DFT results

monoclinic Ca1 Ge4 O9 (space group C2) by hybrid DFT (HSE06) → calculated smallest direct gap 5.17 eV
orthorhombic La5Cu6 intermetallic (space group Cmmm) by DFT (r2SCAN) (remark: the magnetic order is undecided) → maximum local magnetic moment 0.10 μ_B, spontaneous magnetization 0.05 T, absolute DOS spin polarization at E_F 0.00 %
tetragonal indium tin antimonide InSn2Sb (space group I-42d) by r2SCAN+rVV10 → B_0 42 GPa
cubic titanium molybdenum nitride Ti3MoN4 (space group Pm-3m) by r2SCAN+DMFT at 600 K → minimum of the magnetic-ion character at the VBM and at the CBM (DMFT, 0 if gapless or if the gap is set by a wide band) 0.00 %
monoclinic Ca1 Fe1 La1 Ni1 O6 (space group Pc) by DFT (r2SCAN) → B_0 176 GPa
tetragonal barium aluminum telluride BaAl2Te4 (space group P4/nbm) by DFT (r2SCAN) → volume 36.0 Å³/atom [lab value: volume 34.77 Å³/atom (diffraction)]
zinc rhodium oxide spinel by r2SCAN+rVV10 → mass density 7.26 g/cc, ΔE vs. competing phases -28 meV/atom, E_coh per atom 4.71 eV/atom
rhombohedral rhodium germanide Rh2Ge3 (space group R-3c), (01-12) face by DFT (r2SCAN) → E_surf 0.84 J/m2